Calculated properties

| formula | symmetry | case | functional | result | experimental value |
|---|---|---|---|---|---|
| ZrMn4Si2 (zirconium manganese silicide) | P4_2/mnm, #136 | - | r2SCAN meta-GGA | net spin moment 0.00 μB/atom | - |
| ZrSiO4 | I41/amd | (100) surface | r2SCAN meta-GGA | ionization potential (IP) 7.73 eV | - |
| KSbP2S6 | P2_1, #4 | - | HSE06 hybrid DFT | theoretical min. direct gap 3.17 eV; bandgap calculated with spin–orbit coupling (SOC) 3.09 eV | optical gap 2.9 eV (give or take 0.1, at room temperature, by diffuse reflectance, on a powder), band gap 2.9 eV (powder, 295 K, UV-vis diffuse reflectance) |
| ScMoO2 (scandium molybdenum oxide) | C2/c, #15 | - | Boltzmann equation in r²SCAN+U | off-diagonal share of the phonon thermal conductivity at 300 K in an r2SCAN+U BTE calculation 1.00 %; mean relative phonon linewidth at 300 K (BTE, r2SCAN+U) 1.00 % | - |